SnSi4C5 [Imm2], -3% biaxial strain in the (001) plane; DFT-PBE (remark: doubtful); E(ε) − E(0) 25.99 meV/atom
TaVO5 (tantalum vanadium oxide) [I4mm, No. 107]; DFT-PBEsol; cell volume per atom 17.0 A^3/atom; vs observed: TaVO5 (Pnma): volume = 16.19 Å³/atom (diffraction)